Within hybrid DFT (HSE06), Sn2CuAu2Ni (space group #71) (+0.75% uniaxial strain parallel to [001]) is found to have a lowest optical phonon at the zone centre (negative if imaginary) of 46.36 cm⁻¹.
Ni2Si (space group #189) was studied in DFT (PBEsol), where its lowest optical phonon at the zone centre (negative if imaginary) equals 152.2 cm⁻¹.
Within DFT-LDA, Zn2Si (space group Fm-3m) is found to have a lowest optical phonon at the zone centre (negative if imaginary) of 137.9 cm⁻¹.
Within rVV10, Pt2Zr2Se7Te (space group #156) (+1% uniaxial strain parallel to [1-100]) is found to have a lowest optical phonon at the zone centre (negative if imaginary) of 19.89 cm⁻¹.
In2AgAsS2 (space group #119) (1 GPa) was studied in SevenNet-0 (machine-learned potential), where its lowest optical phonon at the zone centre (negative if imaginary) equals 33.20 cm⁻¹.
Ag2BaAs2 (space group #139) was studied in DFT (r2SCAN), where its lowest optical phonon at the zone centre (negative if imaginary) equals -34.82 cm⁻¹.
SnAl2Ru3 (space group #164) (at the lattice parameters of Fe3Al2Sn) was studied in hybrid DFT (HSE06), where its lowest optical phonon at the zone centre (negative if imaginary) equals 143.0 cm⁻¹.
Within PET-OMat-S (machine-learned potential), CoPtAl2 (space group Pmc21) is found to have a lowest optical phonon at the zone centre (negative if imaginary) of 71.35 cm⁻¹.
Ag2ZnGeTe4 (space group I-42m) was studied in DFT (r2SCAN), where its lowest optical phonon at the zone centre (negative if imaginary) equals 33.68 cm⁻¹, its mean lattice thermal conductivity at 300 K equals 1.601 W/(m K), its lattice thermal conductivity across the c axis at 300 K equals 1.757 W/(m K), its lattice thermal conductivity along the c axis at 300 K equals 1.289 W/(m K) and its mean lattice thermal conductivity at 300 K with a single isotope of each element equals 1.618 W/(m K).
BaHfP2O8 (space group C2/m) (+0.75% uniaxial strain along [001]) was studied in DFT (PBEsol), where its lowest optical phonon at the zone centre (negative if imaginary) equals 25.57 cm⁻¹, its mean electronic relative permittivity equals 3.030 and its long-wavelength refractive index (mean over directions) equals 1.741.
Within DFT (PBEsol), Ag9Pt (space group P4/mmm) is found to have a lowest optical phonon at the zone centre (negative if imaginary) of 32.75 cm⁻¹.
WVNb (space group #107) was studied in SevenNet-l3i5 (machine-learned potential), where its lowest optical phonon at the zone centre (negative if imaginary) equals 126.6 cm⁻¹.
Within hybrid DFT (HSE06), Ta2P3 (space group #187) (at the lattice parameters of Mo2P3) is found to have a lowest optical phonon at the zone centre (negative if imaginary) of 118.9 cm⁻¹.
YAP (AlYO3) (+2.4% uniaxial strain parallel to [100]) was studied in r2SCAN+D3(BJ), where its lowest optical phonon at the zone centre (negative if imaginary) equals 133.9 cm⁻¹, its mean electronic relative permittivity equals 3.830 and its long-wavelength refractive index (mean over directions) equals 1.957. In the lab, unstrained AlYO3 (orthorhombic distorted perovskite (Pbnm), Pnma) shows an electronic permittivity of 3.625 (single crystal, along b, 300 K, spectroscopic ellipsometry). In the lab, unstrained AlYO3 (orthorhombic, Pnma) shows a refractive index of 1.938 (single crystal, at 589 nm, birefringent).
MgNiPtZn (space group F-43m) was studied in MACE-MPA-0 (machine-learned potential), where its lowest optical phonon at the zone centre (negative if imaginary) equals 126.0 cm⁻¹.
Within DFT (PBEsol), Mg2HgZnTe4 (space group P-4m2) is found to have a lowest optical phonon at the zone centre (negative if imaginary) of 22.73 cm⁻¹.
Within r2SCAN+D3(BJ), AuAgBr2Cl2 (space group #2) ((001) biaxial strain, ε∥ = -4.5%, ε⊥ = 0) is found to have a lowest optical phonon at the zone centre (negative if imaginary) of 30.68 cm⁻¹.
CuPN2 (space group I-42d) (-2.4% biaxial strain in the (110) plane, other dimensions held) was studied in DFT (PBEsol), where its lowest optical phonon at the zone centre (negative if imaginary) equals 116.9 cm⁻¹, its mean electronic relative permittivity equals 6.819 and its long-wavelength refractive index (mean over directions) equals 2.611.
Sr3TiAl2O9 (space group P-3m1) (-1% biaxial strain in the (0001) plane) was studied in DFT (r2SCAN), where its lowest optical phonon at the zone centre (negative if imaginary) equals 133.0 cm⁻¹.
Within DFT (PBEsol), Cu3Au-type Ir3Hf is found to have a lowest optical phonon at the zone centre (negative if imaginary) of 135.8 cm⁻¹.
NiCo4Sc5 (space group #123) (+2.4% uniaxial strain parallel to [100]) was studied in DFT (PBEsol), where its lowest optical phonon at the zone centre (negative if imaginary) equals 63.87 cm⁻¹.
Zn2CdBeS4 (space group #121) was studied in DFT (r2SCAN), where its lowest optical phonon at the zone centre (negative if imaginary) equals 81.83 cm⁻¹.
Hg6S3Se2Te (space group #157) was studied in PET-OMat-S (machine-learned potential), where its lowest optical phonon at the zone centre (negative if imaginary) equals 21.23 cm⁻¹.
Sn2VTa (space group #107) was studied in hybrid DFT (HSE06), where its lowest optical phonon at the zone centre (negative if imaginary) equals 50.29 cm⁻¹.
WRb2OCl5 (space group #107) (-0.75% uniaxial strain parallel to [001]) was studied in PET-OMat-S (machine-learned potential), where its lowest optical phonon at the zone centre (negative if imaginary) equals -33.32 cm⁻¹.
Within hybrid DFT (HSE06), orthorhombic PbCsBr3 is found to have a lowest optical phonon at the zone centre (negative if imaginary) of 17.04 cm⁻¹.
Within DFT (PBEsol), Ga2InB2P5 (space group #160) is found to have a lowest optical phonon at the zone centre (negative if imaginary) of 49.27 cm⁻¹.
Within DFT (PBEsol), SiO2 (space group #20) is found to have a lowest optical phonon at the zone centre (negative if imaginary) of 41.01 cm⁻¹, a mean electronic relative permittivity of 2.228 and a long-wavelength refractive index (mean over directions) of 1.493. As measured, SiO2 (amorphous) has an electronic permittivity of 2.13 and a refractive index of 1.46 (glass).
InFe8 (space group #139) was studied in DFT (PBEsol), where its lowest optical phonon at the zone centre (negative if imaginary) equals 94.80 cm⁻¹.
anti-CdI2-type Ti2O (+2% uniaxial strain parallel to [1-100]) was studied in DFT (r2SCAN), where its lowest optical phonon at the zone centre (negative if imaginary) equals 164.9 cm⁻¹.
Within DFT (PBEsol), AgCd3 (space group #65) is found to have a lowest optical phonon at the zone centre (negative if imaginary) of 56.52 cm⁻¹.
Mn2BaSb2 (space group #139) (+2% uniaxial strain parallel to [100]) was studied in DFT (r2SCAN) (remark: not the ground state; doubtful), where its lowest optical phonon at the zone centre (negative if imaginary) equals 65.87 cm⁻¹.